Calculated properties

MgHfN2 (P3m1, #156) / HSE / computed band gap: 3.48 eV
CaInGe (C2/m, #12), on the lattice of SrInGe / HSE / computed band gap: 0.00 eV
tetragonal PtS, +2% uniaxial strain along [100], other dimensions held / evGW0@r2SCAN / computed band gap: 1.35 eV [expt.: unstrained PtS (P42/mmc): band gap = 0.64 eV (thermal gap)]
ZrRuCl6 (P31m, #157) / DD-r2SCANH / computed band gap: 3.95 eV
Cs4GaBr5 (I4, #79) / HSE / computed band gap: 4.65 eV
FeCoNi2 (P4/mmm, #123), +2% biaxial strain in the (001) plane, other dimensions held / OFR2 / computed band gap: 0.00 eV
Ga3P2Sb (Cm, #8) / HSE / computed band gap: 0.63 eV [expt.: Ga3P2Sb (alloy, F-43m): band gap = 1.7 eV (film, spectroscopic ellipsometry)]
TaTiN2 (P321, #150) / HSE / computed band gap: 0.00 eV
ordered Mg0.5Cd0.5Ag (Fm-3m, #225) / N12-SX / computed band gap: 0.00 eV
AgCuTlInSe4 (I-4, #82) / LDA / computed band gap: 0.00 eV
LiSO3F (C2/m, #12) / rVV10 / computed band gap: 5.57 eV
Nb2B (R3m, #160), on the lattice of Zr2B / HSE / computed band gap: 0.00 eV